stannite ZnCu2GeS4 (gap: own, wavelength: 589, thickness: 500) was studied in DFT (r2SCAN), where its theoretical height of the onset of absorption above the band gap equals 0.05 eV, its theoretical Kane energy of the transition across the least direct gap equals 1.94 eV, its refractive index at 589 nm equals 3.00 and its birefringence at 589 nm equals 0.314. In experiments on ZnCu2GeS4 (I-4), the refractive index is 2.65 (at 886 nm, variable-angle spectroscopic ellipsometry).
Sr(IO3)2·H2O (P21/c) (gap: HSE06, wavelength: 589, thickness: 500) was studied in an independent-particle absorption spectrum (r2SCAN, shifted to HSE06's gap), where its theoretical height of the onset of absorption above the band gap equals 0.04 eV, its refractive index at 589 nm equals 1.84 and its birefringence at 589 nm equals 0.080.
α-FeBiO3 (gap: own, wavelength: 193, thickness: 500) was studied in r2SCAN+U, where its theoretical height of the onset of absorption above the band gap equals 0.13 eV, its theoretical Kane energy of the transition across the least direct gap equals 0.02 eV, its refractive index at 193 nm equals 2.44 and its birefringence at 193 nm equals 0.034. Measurements on it find a size of the birefringence of 0.34 (at 550 nm, optically negative, 297 K, retardation measured on an oblique cut). Measurements on FeBiO3 (perovskite, R3c) find a refractive index of 3.22 (at 600 nm, polycrystalline film with some voids, graded-index fit, spectroscopic ellipsometry).
Mg2CaN2 (P-3m1) (gap: HSE06, wavelength: 405, thickness: 500) was studied in an independent-particle absorption spectrum (r2SCAN, shifted to HSE06's gap), where its theoretical height of the onset of absorption above the band gap equals 0.05 eV, its refractive index at 405 nm equals 2.49 and its birefringence at 405 nm equals 0.133.